crystal & space group & case & method & remark & result & lab value \\
\hline
thortveitite-type Mg2As2O7 & - & [010] axis strained uniaxially by +2% & r2SCAN+rVV10 & - & cell volume per atom 12 Å^3/atom & unstrained Mg2As2O7 (C2/m): volume = 11.77 Å³/atom (diffraction) \\
Pd2Cu3 & #139 & - & DFT (r2SCAN) & - & electronic DOS in a window of about ±0.2 eV centered on the Fermi energy 0.272 states/eV per atom & - \\
Sn4Pb2STe5 & P3m1 & +3% uniaxial strain along [11-20] & mBEEF & - & cell volume per atom 32 Å^3/atom & - \\
Ba2IrO4 & P4/mmm & - & SevenNet-0 (machine-learned potential) & - & formation energy from the elements -1.9 eV/atom & - \\
CoPtNiSi3 & #25 & - & PET-OMat-S (machine-learned potential) & doubtful: it relaxed to a cell whose proportions differ from the given one's by over 8% & formation energy from the elements -0.4 eV/atom & - \\
PtTiGeSi & #99 & - & r2SCAN+SOC & - & calculated band gap Eg 0.0 eV & - \\
C26H26Br2N2Te3 & #2 & - & HSE06+D3(BJ) & - & formation energy from the elements 0.0 eV/atom & - \\
LaAg3Al2 & #191 & - & DFT-PBEsol & - & formation energy from the elements -0.3 eV/atom & - \\
V6WRu & P4/mmm & - & SevenNet-0 (machine-learned potential) & - & lowest optical phonon frequency at Γ (imaginary shown as negative) 81.44 cm-1 & - \\
rhombohedral Sb2Te3 & R-3m & - & GW (G₀W₀@HSE06) & - & calculated band gap Eg 0.4 eV & band gap = 0.2 eV (layered quintuple-layer structure, scanning tunneling spectroscopy) \\
CaFeN3 & #63 & - & PET-OMat-S (machine-learned potential) & - & bulk modulus 98 GPa & - \\
Ti3TaAl2C2 & P-3m1 & - & vdW-DF2 & - & electronic DOS in a window of about ±0.4 eV centered on the Fermi energy 0.401 states/eV per atom & - \\